Computed values

- Cd (space group Fm-3m): DFT (PBEsol) volume 21.1 Å³/atom; vs lab value: Cd (P63/mmc): volume 21.59 Å³/atom (diffraction)
- InBPSb (space group #160): PBEsol on HSE06 bands + spin-orbit coupling hole mobility at 300 K (in the basal plane) 1174 cm²/(V s), hole mobility at 300 K (along c) 340.3 cm²/(V s), hole mobility at 300 K (in the strained plane, on average) 1174 cm²/(V s), hole mobility at 300 K (normal to the strained plane) 340.3 cm²/(V s)
- fluorite-type ScH2: DFT (PBEsol) electron-phonon coupling constant λ 0.247, electrons' mean free path at 300 K 11.54 nm
- hexagonal diamond Si (space group P63/mmc), +1.6% uniaxial strain along [11-20]: GFN1-xTB (tight binding) calculated band gap 0.29 eV; vs lab value: unstrained Si (4-layer polytype, P63/mmc): band gap 1.2 eV (optical transmission)
- xenotime YPO4 (space group I41/amd): DFT (PBEsol) volume 11.9 Å³/atom; vs lab value: volume 11.87 Å³/atom (diffraction)
- RuCu2Al (space group F-43m): DFT-LDA mean Fermi velocity 5.192 10⁵ m/s
- rock-salt NaBr (space group #225), at 2 GPa: PBE+D4 mean electron effective mass 0.31 m_e
- ordered Sc0.5In0.5N (space group #123): DFT (PBEsol) (remark: doubtful) mean electronic relative permittivity 10.68, mean lattice thermal conductivity at 300 K 15.37 W/(m K), lattice thermal conductivity across the c axis at 300 K 16.51 W/(m K), lattice thermal conductivity along the c axis at 300 K 13.09 W/(m K), mean lattice thermal conductivity at 300 K with a single isotope of each element 15.38 W/(m K), long-wavelength refractive index (mean over directions) 3.268